## Al2AsSb (P3m1), uniaxial [0001] strain of -1%
DFT-PBE results
volume: 26.6 Å³ per atom

## MgZn7O8 (Pm), uniaxial [010] strain of +0.8%
rigid-ion Morse (force field) results
volume: 11.7 Å³ per atom

## Ag2PbO2 (C2/c), -4.5% biaxial strain in the (001) plane
DFT-PBE results
volume: 17.8 Å³ per atom
expt.: unstrained Ag2PbO2 (C2/c): volume 17.30 Å³/atom (diffraction)

## MoAsI (P-6m2), at 1.5 GPa
rev-vdW-DF2 results
volume: 21.1 Å³ per atom

## Cu2PN2Br (P-6m2)
DFT (LDA) results
volume: 11.3 Å³ per atom

## LaYbAl2O6 (P-3m1)
DFT-PBEsol results
volume: 12.2 Å³ per atom

## tetragonal magnesium fluoride, biaxially strained by -2.4% in the (001) plane
PET-OMAD-S+D3(BJ) (machine-learned potential) results
volume: 10.5 Å³ per atom
expt.: unstrained MgF2 (P42/mnm): volume 10.73 Å³/atom (diffraction)

## Zn2SbI (P-6m2), under 0.5 GPa pressure
SevenNet-0 (machine-learned potential) results
volume: 24.9 Å³ per atom

## WMo7N8 (Cm)
DFT-r2SCAN results
volume: 10.1 Å³ per atom

## cubic perovskite barium titanate
PBEsol+U results
volume: 13.0 Å³ per atom
expt.: volume 12.86 Å³/atom (diffraction)

## InScAl2S6 (Cm)
DFT-PBEsol results
volume: 20.4 Å³ per atom

## PtCu3 (Pm-3m)
PW91 results
volume: 13.1 Å³ per atom

## LaGaAl2O6 (R3)
r2SCAN+rVV10 results
volume: 10.3 Å³ per atom

## calcium hexaboride (Pm-3m)
DFT-PBE results
volume: 10.2 Å³ per atom
expt.: volume 10.17 Å³/atom (diffraction)

## Ge3N4 (P31c)
PET-MAD-S 1.6 (machine-learned potential) results
volume: 12.4 Å³ per atom

## CdHgSSe (P3m1), uniaxial [11-20] strain of -0.75%
Stillinger-Weber (force field) results
volume: 26.3 Å³ per atom